Hf2MoWO10 [Cm]; PET-MAD-S 1.6 (machine-learned potential); cell volume per atom: 13.5 Å3/atom
α-VNaO₃; MACE-MPA-0 (machine-learned potential); cell volume per atom: 15.3 Å3/atom [experiment: VNaO3 (Cc): volume = 13.74 Å³/atom (diffraction)]
cubic Pb₄TeS₃ [Pm3̄m]; PBEsol; cell volume per atom: 27.8 Å3/atom
trigonal GaIn₂As₃ [P3m1]; PBE; cell volume per atom: 27.7 Å3/atom
GeC7 [P-43m]; PBE; cell volume per atom: 7.2 Å3/atom
orthorhombic Ga₂InPAs₂ [Imm2]; PET-OMAD-S (machine-learned potential); cell volume per atom: 23.5 Å3/atom
B6As [R-3m]; PET-OMat-S+D3(BJ) (machine-learned potential); cell volume per atom: 9.1 Å3/atom
marcasite FeTe₂; PET-OMat-S (machine-learned potential); cell volume per atom: 21.3 Å3/atom [experiment: volume = 21.44 Å³/atom (diffraction)]
monoclinic Zn₈Cd₂TeS₅Se₄ [Pm]; PET-OMat-S (machine-learned potential); cell volume per atom: 23.6 Å3/atom
cubic Hg₃CdSe₄ [P4̄3m]; PET-OMat-S (machine-learned potential); cell volume per atom: 30.6 Å3/atom
monoclinic SnHfTe₃S [Pm]; r²SCAN+D3(BJ); cell volume per atom: 30.6 Å3/atom
tetragonal Mo₂Ca₂Sr₃BaO₁₂ [P4̄m2]; PET-OMAD-S (machine-learned potential); cell volume per atom: 14.0 Å3/atom
tetragonal Sn₂Zr₂SrBa₃O₁₂ [I4mm]; PBEsol; cell volume per atom: 14.2 Å3/atom
fcc Ni; r2SCAN; cell volume per atom: 10.6 Å3/atom [experiment: volume = 10.94 Å³/atom (293 K, diffraction)]
chalcopyrite-type SnZnSb₂; PBEsol; cell volume per atom: 31.1 Å3/atom
δ-TiN; PBEsol; cell volume per atom: 9.3 Å3/atom [experiment: volume = 9.51 Å³/atom (diffraction)]
monoclinic PtPdTe₂ [C2/m]; PBE; cell volume per atom: 23.7 Å3/atom
monoclinic RuVO₄ [P2₁/c]; SevenNet-0 (machine-learned potential); cell volume per atom: 9.7 Å3/atom
monoclinic RhMnP₄ [P2/m]; LDA; cell volume per atom: 13.2 Å3/atom
TiNiGe2 [Pmn21]; MACE-MPA-0 (machine-learned potential); cell volume per atom: 14.8 Å3/atom
Mn2P [P-62m]; PET-OMat-S (machine-learned potential); cell volume per atom: 11.6 Å3/atom [experiment: volume = 12.26 Å³/atom (diffraction)]
hexagonal In₅Hf₆ [P6₃/mmc]; PBE; cell volume per atom: 22.8 Å3/atom
orthorhombic Zn₂Mg₆Te₇Se [Imm2]; PBEsol; cell volume per atom: 25.1 Å3/atom
trigonal ZnHgS₂ [P3m1]; Stillinger-Weber (force field); cell volume per atom: 22.3 Å3/atom
cubic PbAg [Pm3̄m]; PBEsol; cell volume per atom: 22.9 Å3/atom
orthorhombic Hg₂CdTe₃ [Imm2]; PBEsol; cell volume per atom: 34.3 Å3/atom
tetragonal Ni₂B [I4/mcm]; SevenNet-0 (machine-learned potential); cell volume per atom: 8.8 Å3/atom [experiment: volume = 8.82 Å³/atom (diffraction)]
cubic Ge₄TeS₃ [Pm3̄m]; PBEsol; cell volume per atom: 20.9 Å3/atom
In2SeS [P3m1]; PET-OMAD-S+D3(BJ) (machine-learned potential); cell volume per atom: 25.9 Å3/atom
rhombohedral TiMnSe₃ [R3m]; rev-vdW-DF2 (remark: not the ground state); cell volume per atom: 20.6 Å3/atom
FeVO3 [R3c]; PBEsol (remark: doubtful); cell volume per atom: 9.7 Å3/atom
beta-BeO; Tersoff (force field); cell volume per atom: 7.9 Å3/atom [experiment: volume = 6.97 Å³/atom (diffraction)]